{"formula": "W₃MoO₁₂", "sg": "Pmm2", "case": "-2.4% biaxial strain in the (001) plane", "xc": "WC", "cell volume per atom [Å3/atom]": 13.6}
{"formula": "BaPbTiO₄", "sg": "I4mm", "xc": "MACE-MPA-0 (machine-learned potential)", "cell volume per atom [Å3/atom]": 15.3}
{"formula": "Pb₂SeS", "sg": "P4/mmm", "case": "+2.4% uniaxial strain along [001]", "xc": "CHGNet 0.3.0 (machine-learned potential)", "cell volume per atom [Å3/atom]": 28.7}
{"formula": "Zr₃Nb₂O₁₀", "sg": "C2/m", "xc": "PBEsol", "cell volume per atom [Å3/atom]": 10.5}
{"formula": "PtNiSi2", "sg": "Pmc21", "case": "at 15 GPa", "xc": "PET-OMAD-S (machine-learned potential)", "cell volume per atom [Å3/atom]": 12.4}
{"formula": "TlGaSe2", "sg": "I4/mcm", "xc": "PET-OMAD-S (machine-learned potential)", "cell volume per atom [Å3/atom]": 25.3, "measured": "volume 26.01 Å³/atom (diffraction)"}
{"formula": "GePbCSn", "sg": "P3m1", "xc": "rev-vdW-DF2", "cell volume per atom [Å3/atom]": 23.1}
{"formula": "Ba₂ZrTiO₆", "sg": "P4/mmm", "case": "+3% biaxial strain in the (100) plane", "xc": "PET-MAD-S 1.6 (machine-learned potential)", "cell volume per atom [Å3/atom]": 14.4}
{"formula": "WS₃", "sg": "Pm3̄m", "case": "+1.5% biaxial strain in the (001) plane", "xc": "r²SCAN", "cell volume per atom [Å3/atom]": 26.0}
{"formula": "PbSnSSe", "sg": "R3m", "case": "-0.8% biaxial strain in the (0001) plane", "xc": "PBE+SOC", "cell volume per atom [Å3/atom]": 27.1}
{"formula": "rock-salt BaSe", "sg": "Fm3̄m", "case": "+2.4% uniaxial strain along [111]", "xc": "PET-OMat-S (machine-learned potential)", "cell volume per atom [Å3/atom]": 37.7, "measured": "unstrained BaSe (Fm-3m): volume 35.94 Å³/atom (diffraction)"}
{"formula": "Hf₂ZrRuN₄", "sg": "Pmmm", "case": "-1.6% biaxial strain in the (001) plane", "xc": "PET-MAD-S 1.6 (machine-learned potential)", "cell volume per atom [Å3/atom]": 11.1}
{"formula": "cubic BaTiO₃", "case": "+3% uniaxial strain along [001]", "xc": "PET-MAD-S 1.6 (machine-learned potential)", "cell volume per atom [Å3/atom]": 12.9, "measured": "unstrained BaTiO3 (Pm-3m): volume 13.14 Å³/atom (298 K, diffraction)"}
{"formula": "MgCd₂ZnS₄", "sg": "P3m1", "case": "+1% uniaxial strain along [1-100]", "xc": "PET-OMat-S (machine-learned potential)", "cell volume per atom [Å3/atom]": 24.0}
{"formula": "Pd₃IrPt₂Ge₃", "sg": "Pm", "xc": "PBEsol", "cell volume per atom [Å3/atom]": 15.0}
{"formula": "ZrSi₄C₃Ge₂", "sg": "R3m", "case": "at 6 GPa", "xc": "GFN1-xTB (tight binding)", "remark": "doubtful: this method may have relaxed the cell to another structure than the given one", "cell volume per atom [Å3/atom]": 15.3}
{"formula": "Nb2WMo2", "sg": "R-3m", "xc": "r²SCAN", "cell volume per atom [Å3/atom]": 16.6}
{"formula": "Hf3TiO8", "sg": "Pmm2", "xc": "SevenNet-l3i5 (machine-learned potential)", "cell volume per atom [Å3/atom]": 11.1}
{"formula": "KSrCO₃F", "sg": "P6̄m2", "case": "+3% biaxial strain in the (11-20) plane", "xc": "PET-MAD-S 1.6 (machine-learned potential)", "cell volume per atom [Å3/atom]": 16.7, "measured": "unstrained KSrCO3F (P-6m2): volume 16.07 Å³/atom (293 K, diffraction)"}
{"formula": "wurtzite AlSb", "xc": "PET-OMat-S+D3(BJ) (machine-learned potential)", "cell volume per atom [Å3/atom]": 29.2, "measured": "AlSb (F-43m): volume 28.86 Å³/atom (diffraction)"}
{"formula": "InAlSe3", "sg": "R-3c", "case": "at 2 GPa", "xc": "PBE", "cell volume per atom [Å3/atom]": 22.8}
{"formula": "SrAl₂ZrO₆", "sg": "P4/mmm", "xc": "PBEsol", "cell volume per atom [Å3/atom]": 9.9}
{"formula": "SnGeSi", "sg": "C2/m", "case": "+1% biaxial strain in the (001) plane", "xc": "PBEsol", "cell volume per atom [Å3/atom]": 25.6}
{"formula": "WMoS₂Te₂", "sg": "P3m1", "case": "+0.75% biaxial strain in the (0001) plane", "xc": "PBE+D3(BJ)", "cell volume per atom [Å3/atom]": 20.9}